Computed values

- intermetallic WCo2Pt (space group #139), at 5 GPa: PBEsol lattice constant a 4.221 Å, lattice constant c 5.567 Å, density 16.64 g/cm³, mean distance to the nearest neighbour 2.528 Å
- intermetallic MnPd11 (space group #71), -0.8% biaxial strain in the (001) plane: PBEsol (remark: not the ground state) lattice constant a 3.834 Å, lattice constant b 7.684 Å, lattice constant c 11.73 Å, density 11.78 g/cm³, mean distance to the nearest neighbour 2.699 Å, shortest distance from Pd to its first shell of neighbours 2.679 Å
- Pb4SnSe2Te3 (space group #160), at 2 GPa: HSE06 lattice constant a 4.423 Å, lattice constant c 54.19 Å, density 8.073 g/cm³, mean distance to the nearest neighbour 3.103 Å, shortest distance from Se to its first shell of neighbours 3.049 Å, longest distance from Se to its first shell of neighbours 3.078 Å
- GaB4As3PSb (space group #1), +1% biaxial strain in the (100) plane: r2SCAN lattice constant a 5.019 Å, lattice constant b 6.165 Å, lattice constant c 6.178 Å, density 5.124 g/cm³, mean distance to the nearest neighbour 2.100 Å, shortest distance from Sb to its first shell of neighbours 2.292 Å
- CuPtNi2Al2 (space group Amm2): r2SCAN lattice constant a 3.608 Å, lattice constant b 3.735 Å, lattice constant c 11.10 Å, density 9.547 g/cm³, mean distance to the nearest neighbour 2.526 Å
- B19 TiPd (space group Pmma): r2SCAN lattice constant a 4.561 Å, lattice constant b 2.778 Å, lattice constant c 4.875 Å, density 8.297 g/cm³, mean distance to the nearest neighbour 2.722 Å, shortest distance from Ti to its first shell of neighbours 2.722 Å [expt.: a = 4.56 Å (powder, X-ray diffraction, on the paper's own axes)]
- CaH4O2Br2 (space group #12): PBEsol (remark: doubtful) lattice constant a 9.423 Å, β of the conventional cell 112.4 °
- TlInCuCl2Br2 (space group #63): PBEsol lattice constant a 6.638 Å, lattice constant b 15.97 Å, lattice constant c 6.664 Å, density 5.766 g/cm³, mean distance to the nearest neighbour 2.652 Å
- cadmium zinc telluride Cd2Zn5Te7 (space group #160), -0.5% biaxial strain in the (0001) plane: r2SCAN lattice constant a 4.381 Å, lattice constant c 76.28 Å, density 5.677 g/cm³, mean distance to the nearest neighbour 2.667 Å, shortest distance from Te to its first shell of neighbours 2.636 Å, longest distance from Te to its first shell of neighbours 2.822 Å
- In8NAs4Sb3 (space group #160): r2SCAN lattice constant a 4.346 Å, lattice constant c 85.81 Å, density 5.670 g/cm³, mean distance to the nearest neighbour 2.600 Å
- Mg2Ni3Si (space group R-3m): r2SCAN lattice constant a 4.946 Å, lattice constant c 10.96 Å, density 5.422 g/cm³, mean distance to the nearest neighbour 2.442 Å, shortest distance from Ni to its first shell of neighbours 2.319 Å, longest distance from Ni to its first shell of neighbours 2.830 Å [expt.: a = 5.004, c = 11.089 Å]
- WMo2S3Se3 (space group #8): r²SCAN+D3(BJ) lattice constant a 12.89 Å, lattice constant b 3.235 Å, lattice constant c 9.848 Å, density 6.786 g/cm³, mean distance to the nearest neighbour 2.439 Å, β of the conventional cell 122.3 °
- BaAl4 (space group I4/mmm), +1.5% biaxial strain in the (001) plane: r2SCAN lattice constant a 4.628 Å, lattice constant c 11.23 Å, density 3.386 g/cm³, mean distance to the nearest neighbour 2.881 Å, shortest distance from Ba to its first shell of neighbours 3.539 Å, longest distance from Ba to its first shell of neighbours 3.639 Å [expt.: unstrained BaAl4 (tetragonal, I4/mmm): a = 4.539, c = 11.17 Å; unstrained BaAl4 (I4/mmm): density 3.54 g/cm³ (X-ray density)]
- scandium cadmium sulfide Sc2CdS4 (space group #227): r2SCAN lattice constant a 10.79 Å, density 3.500 g/cm³, mean distance to the nearest neighbour 2.545 Å [expt.: a = 10.733 Å (spinel)]
- RbIn2TiCl6 (space group R3), +1.5% biaxial strain in the (0001) plane: PBEsol lattice constant a 7.610 Å, lattice constant c 18.10 Å, density 3.159 g/cm³, mean distance to the nearest neighbour 2.614 Å, shortest distance from In to its first shell of neighbours 3.044 Å, longest distance from In to its first shell of neighbours 3.256 Å
- intermetallic W2Co3Ag3 (space group #38), at 7.5 GPa: r2SCAN lattice constant a 4.307 Å, lattice constant b 5.310 Å, lattice constant c 9.681 Å, density 13.02 g/cm³, mean distance to the nearest neighbour 2.463 Å, shortest distance from Co to its first shell of neighbours 2.293 Å
- lanthanum yttrium oxide LaYO3 (space group #74), +2% biaxial strain in the (100) plane: HSE06 lattice constant a 5.901 Å, lattice constant b 8.849 Å, lattice constant c 6.025 Å, density 5.824 g/cm³, mean distance to the nearest neighbour 2.282 Å, shortest distance from La to its first shell of neighbours 2.358 Å
- Pb2Cd4Se3Te3 (space group #8): PBEsol lattice constant a 7.386 Å, lattice constant b 13.29 Å, lattice constant c 8.601 Å, density 6.421 g/cm³, mean distance to the nearest neighbour 2.763 Å, β of the conventional cell 114.6 °
- HfSnS2Te2 (space group #74), -1.2% biaxial strain in the (001) plane: r2SCAN lattice constant a 7.754 Å, lattice constant b 7.982 Å, lattice constant c 10.76 Å, density 6.147 g/cm³, mean distance to the nearest neighbour 2.663 Å, shortest distance from Te to its first shell of neighbours 2.891 Å
- intermetallic Co7Pd (space group #187): PBEsol lattice constant a 5.028 Å, lattice constant c 4.037 Å, density 9.748 g/cm³, mean distance to the nearest neighbour 2.459 Å, shortest distance from Co to its first shell of neighbours 2.422 Å, longest distance from Co to its first shell of neighbours 2.607 Å
- BaPdAgBiSb (space group #28), at 4.5 GPa: r2SCAN lattice constant a 6.746 Å, lattice constant b 11.03 Å, lattice constant c 6.763 Å, density 9.004 g/cm³, mean distance to the nearest neighbour 2.875 Å, shortest distance from Pd to its first shell of neighbours 2.609 Å
- calcium tin oxide Ca2SnO4 (space group #55): HSE06 lattice constant a 5.746 Å, lattice constant b 9.757 Å, lattice constant c 3.266 Å, density 4.767 g/cm³, mean distance to the nearest neighbour 2.153 Å, shortest distance from Ca to its first shell of neighbours 2.356 Å [expt.: a = 5.75, b = 9.699, c = 3.266 Å (orthorhombic Pb2PtO4-type, powder XRD, on the paper's own axes)]
- InNbO4 (space group P2/c), +1.5% uniaxial strain along [010]: r2SCAN lattice constant a 4.827 Å, lattice constant b 5.891 Å, lattice constant c 5.146 Å, density 6.167 g/cm³, mean distance to the nearest neighbour 1.957 Å, shortest distance from Nb to its first shell of neighbours 1.887 Å [expt.: InNbO4 (P2/c): a = 4.843, b = 5.771, c = 5.149 Å (powder X-ray diffraction at ambient conditions, on the paper's own axes)]
- VW7 (space group P4/mmm): r2SCAN lattice constant a 4.447 Å, lattice constant c 6.299 Å, density 17.83 g/cm³, mean distance to the nearest neighbour 2.720 Å
- NaAu3ZrTe4 (space group P-43m): PBEsol lattice constant a 6.481 Å, density 7.416 g/cm³, mean distance to the nearest neighbour 2.759 Å
- magnesium zinc oxide MgZn4O5 (space group #71), +2% biaxial strain in the (001) plane: r2SCAN lattice constant a 3.076 Å, lattice constant b 4.346 Å, lattice constant c 14.85 Å, density 6.122 g/cm³, mean distance to the nearest neighbour 2.133 Å, shortest distance from Zn to its first shell of neighbours 2.138 Å
- lanthanum yttrium aluminum oxide LaYAl2O6 (space group #44), at 12 GPa: r2SCAN lattice constant a 5.204 Å, lattice constant b 7.338 Å, lattice constant c 5.237 Å, density 6.274 g/cm³, mean distance to the nearest neighbour 1.950 Å, shortest distance from La to its first shell of neighbours 2.346 Å
- AuRhGeS4 (space group Imma): HSE06 lattice constant a 7.151 Å, lattice constant b 7.213 Å, lattice constant c 9.964 Å, density 6.471 g/cm³, mean distance to the nearest neighbour 2.373 Å, shortest distance from Au to its first shell of neighbours 2.414 Å
- intermetallic NpGa3 (space group #123): PBEsol (remark: not the ground state) lattice constant a 4.182 Å, lattice constant c 4.217 Å, density 10.05 g/cm³, mean distance to the nearest neighbour 2.957 Å, shortest distance from Np to its first shell of neighbours 2.957 Å, longest distance from Np to its first shell of neighbours 2.969 Å
- indium gallium zinc oxide InGaZnO4 (space group #160): HSE06 lattice constant a 3.315 Å, lattice constant c 25.85 Å, density 6.356 g/cm³, mean distance to the nearest neighbour 1.987 Å, shortest distance from Zn to its first shell of neighbours 1.984 Å, longest distance from Zn to its first shell of neighbours 2.000 Å [expt.: InGaZnO4 (amorphous): density 5.9 g/cm³ (film, X-ray reflectivity)]
- Tl3WO3F3 (space group R3): HSE06 lattice constant a 6.444 Å, lattice constant c 16.27 Å, density 7.680 g/cm³, mean distance to the nearest neighbour 2.183 Å, shortest distance from Tl to its first shell of neighbours 2.729 Å, longest distance from Tl to its first shell of neighbours 2.901 Å
- strontium zirconium antimonide SrZrSb (space group #139), +1.2% biaxial strain in the (001) plane: r2SCAN lattice constant a 4.544 Å, lattice constant c 17.55 Å, density 5.512 g/cm³, mean distance to the nearest neighbour 3.175 Å, shortest distance from Sb to its first shell of neighbours 3.092 Å, longest distance from Sb to its first shell of neighbours 3.658 Å